A neutral Ga-on-Al antisite in Ga3AlN4 in P-43m (32-atom cell) was studied in HSE06@PBE, where its calculated widest gap near the Fermi level equals 3.528 eV and its calculated gap between filled and empty levels equals 3.528 eV. Experimentally, Al0.25Ga0.75N (alloy, amorphous) has an optical gap of 4.1 eV (film, from transmission cutoff near 300 nm, UV-visible transmission).

Within GGA-PBEsol, neutral Vac(Hg) (site 3 of 3) in Hg4SnGeSe8 in C2 (28 atoms per supercell) is found to have a calculated widest gap near the Fermi level of 0.378 eV and a calculated gap between filled and empty levels of 0.378 eV.

A neutral Y-on-Nb antisite in YNbO4 in P2/c (24-atom cell) was studied in PBE0, where its calculated widest gap near the Fermi level equals 4.857 eV and its calculated gap between filled and empty levels equals 0.910 eV. When undoped YNbO4 (C2/c) is measured, the optical gap is 4.3 eV (luminescence excitation spectrum).

Br substituting for Se in SiSeS in Pban (1 in 16) was studied in PBE+D3, where its calculated widest gap near the Fermi level equals 0.739 eV and its calculated gap between filled and empty levels equals 0.706 eV.

YbMg2Bi2 in P-3m1 (-1.2% biaxial strain in the (0001) plane) was studied in HSE06+D3(BJ) (remark: 4f levels left out), where its calculated widest gap near the Fermi level equals 1.063 eV and its calculated gap between filled and empty levels equals 1.063 eV. Experimentally, unstrained YbMg2Bi2 (P-3m1) has a band gap of 0.2 eV (powder, thermal gap from Arrhenius fit of intrinsic resistivity).

Neutral Vac(Ge) in a sheet of ordered Sn0.5Ge0.5C (32 atoms per supercell) was studied in GGA-PBEsol (remark: doubtful), where its calculated widest gap near the Fermi level equals 0.768 eV.

Within GGA-PBE, neutral Vac(O) (next to 1 Ge, 1 Hf and 1 Si) in HfGe2SiO8 in P2 (24 atoms per supercell) is found to have a calculated widest gap near the Fermi level of 1.633 eV and a calculated gap between filled and empty levels of 1.633 eV.

Neutral Vac(N) (site 2 of 4) in GeSi2N4 in P21/m (28 atoms per supercell) was studied in GGA-PBEsol, where its calculated widest gap near the Fermi level equals 1.204 eV and its calculated gap between filled and empty levels equals 0.000 eV.

Neutral Li(i) in In2Ga2AlP5 in Cm (30 atoms per supercell) was studied in RPBE, where its calculated widest gap near the Fermi level equals 1.033 eV and its calculated gap between filled and empty levels equals 0.000 eV.

Bi(Pb) (site 2 of 2) in Pb2ZrTiO6 in P4mm (1 out of 8) was studied in vdW-DF-cx (remark: doubtful), where its calculated widest gap near the Fermi level equals 1.972 eV.

In substituting for Cd (site 4 of 6) in Cd6MgSeTe6 in Cm (8.33% In) was studied in rSCAN, where its calculated widest gap near the Fermi level equals 0.845 eV and its calculated gap between filled and empty levels equals 0.000 eV.

Within HSE03, Pb(Sn) (site 2 of 3) in ordered Sn0.5Si0.5C in P3m1 (1 out of 9) is found to have a calculated widest gap near the Fermi level of 1.791 eV and a calculated gap between filled and empty levels of 1.791 eV.